Simulation summary

PET-OMat-S (machine-learned potential) gives Ga2LiPd (Fm-3m, cubic) (at 15 GPa) a cell volume per atom of 13 Å3/atom. When Ga2LiPd (Fm-3m) at ambient pressure is measured, the volume is 13.87 Å³/atom (diffraction).

PBEsol predicts that Cu5Ge2 (R-3m, rhombohedral) has a density of states N(E) averaged over approximately EF ± 0.2 eV of 0.311 states/eV per atom.

PBEsol predicts that GeO6Si2 (C222, orthorhombic) has an effective mass of electrons of 0.55 mₑ.

SCAN gives CaO6PbTiZr (Pm, monoclinic) a calculated minimum direct band gap of 3.385 eV.

HSE06@PBE gives CaF2Na2O (P4/mmm, tetragonal) a calculated minimum direct band gap of 3.793 eV.

PBEsol gives TaSi2 (Cmcm) a density of 8.869 g cm⁻³, an average nearest-neighbor distance of 2.517 Å, a lattice parameter a of 3.542 Å, a cell length b of 14.05 Å, a unit-cell parameter c of 3.567 Å and a smallest separation between any tantalum atom and another atom of 2.615 Å. Experimentally, TaSi2 (C40, P6222) has a density of 9140 kg/m³, or 9.14 g/cm³.

PET-OMat-S (machine-learned potential) predicts that ordered W0.75Mo0.25Se0.75Te1.25 (Pm, monoclinic) (remark: doubtful: it includes the strain energy of another functional's geometry) has a ΔEf of -0.3 eV/atom.

PBE predicts that ordered SnGe0.5Si1.5N4 (C2, monoclinic) (remark: doubtful) has a directional harmonic mean hole mass ⟨1/mh*⟩⁻¹ of 1.536 mₑ.

PBE+D3(BJ) gives ZrPtS4 (P3m1) a B0 of 46 GPa.

PBE predicts that Tl5RbCl5Br (Pmmm) (-2.4% biaxial strain in the (001) plane) has a directional harmonic mean hole mass ⟨1/mh*⟩⁻¹ of 0.485 mₑ, an elastic strain energy of 3.552 meV per atom and an average of the two in-plane principal stresses (tension taken as positive) of -0.680 GPa.

r2SCAN gives GaIn2SeTe2 (Immm, orthorhombic) (+3% uniaxial strain along [010], other dimensions held) a density of states N(E) averaged over approximately EF ± 0.2 eV of 0.347 states/eV per atom, an elastic strain energy of 5.088 meV per atom and a uniaxial stress (tension positive) of 1.892 GPa.

LDA gives Sn3Si (P3m1) (-0.75% uniaxial strain along [0001]) a density of states N(E) averaged over approximately EF ± 0.2 eV of 0.101 states/eV per atom.

MACE-MPA-0 (machine-learned potential) predicts that Se4SnTi (I-4, tetragonal) has an elastic constant C44 of 1.09 GPa, a Voigt-Reuss-Hill Poisson ratio ν_VRH of 0.154, a polycrystalline longitudinal sound velocity of 1.232 km/s, a transverse sound velocity vt of the polycrystalline aggregate of 0.788 km/s and a Debye temperature (elastic) of 79.56 K.

PET-OMAD-S (machine-learned potential) gives TaW (Pm-3m) a cell volume per atom of 17 Å3/atom.

MACE-MPA-0 (machine-learned potential) gives ScNbO4 (I-4m2) (remark: without LO-TO splitting) an ω_max(Γ) of 586 cm-1.

PBE+U gives Ni2O7Sr4 (Cmce, orthorhombic) a lattice parameter a of 12.64 Å, a cell length b of 5.478 Å and a unit-cell parameter c of 10.70 Å.

SevenNet-0 (machine-learned potential) predicts that C14 Laves phase Fe2Nb (P6_3/mmc, hexagonal) (-4.5% biaxial strain in the (0001) plane) has an elastic strain energy of 40.97 meV per atom and an average of the two in-plane principal stresses (tension taken as positive) of -12.69 GPa.

rev-vdW-DF2 predicts that PtS4W (P2/m, monoclinic) has a density of 7.425 g cm⁻³, an average nearest-neighbor distance of 2.411 Å, a lattice parameter a of 5.336 Å, a cell length b of 3.410 Å, a unit-cell parameter c of 6.236 Å and a conventional unit cell angle β of 91.66 deg.

PET-OMat-S (machine-learned potential) gives Bi2ClSbY2 (P3m1, trigonal) (remark: doubtful: it includes the strain energy of another functional's geometry) a ΔEf of -0.6 eV/atom.

RPBE+D3 gives ordered Ge0.5Si0.5O2 (P2_1, monoclinic) (-0.8% uniaxial strain along [001]) an effective mass of electrons of 0.63 mₑ.

HSE06 gives tetragonal BaTiO3 (P4mm) (+1% biaxial strain in the (001) plane) a calculated minimum direct band gap of 3.446 eV. Measurements on unstrained BaTiO3 (tetragonal, P4mm) find a smallest direct gap of 3.13 eV (single crystal, 298 K, from k^2 extrapolation, optical absorption edge).

r2SCAN gives FeO8P2V (P2_1/m, monoclinic) a net spin moment of 0.2 μ_B/atom.

PBE predicts that wurtzite OZn (P6_3mc, hexagonal) has a ΔEf of -1.4 eV/atom. In experiments on OZn (P63mc), the formation enthalpy is -348.28 kJ/mol (298.15 K).

PBE predicts that FeKO6Ti2 (P4/mmm, tetragonal) (remark: without LO-TO splitting) has an ω_max(Γ) of 759 cm-1.

r2SCAN gives Ba2BiO6Sc (Fm-3m, cubic) (P4/mmm order with 100% unlike pairs) (remark: doubtful) an effective mass of electrons of 0.53 mₑ.

r2SCAN predicts that InMn2NaTe4 (I-42m, tetragonal) has an effective mass of electrons of 0.73 mₑ.

PBE predicts that CoNa2O4Ru (C2/m, monoclinic) (+2.4% biaxial strain in the (100) plane) has a lattice parameter a of 10.77 Å, a cell length b of 3.100 Å, a unit-cell parameter c of 5.425 Å, a density of 5.022 g cm⁻³, an average nearest-neighbor distance of 2.143 Å and a shortest Co–X distance (X in the first shell) of 2.109 Å.

PBE predicts that CoGe3Sc3 (Pnma, orthorhombic) has a net spin moment of 0.0 μ_B/atom.

PBE predicts that Ag3Ga3Sn2 (Pmm2, orthorhombic) has a density of 7.633 g cm⁻³, an average nearest-neighbor distance of 2.892 Å, a lattice parameter a of 4.616 Å, a cell length b of 5.867 Å, a unit-cell parameter c of 6.187 Å and a mean Ga-site bond distance (CN = 10) of 2.995 Å.

PBE+D3(BJ) predicts that AuClCuI (Pmm2, orthorhombic) has a cell volume per atom of 24 Å3/atom.

PBEsol predicts that Cu2CeYSe4 (C2/m) (remark: doubtful: the smearing may have much effect on the result) has a net spin moment of 0.1 μ_B/atom.

PBE+D3(BJ) gives Bi2InSbTe6 (R3m, rhombohedral) (+1.2% biaxial strain in the (0001) plane) an elastic strain energy of 1.674 meV per atom, an average of the two in-plane principal stresses (tension taken as positive) of 0.700 GPa and a density of states N(E) averaged over approximately EF ± 0.2 eV of 0.046 states/eV per atom.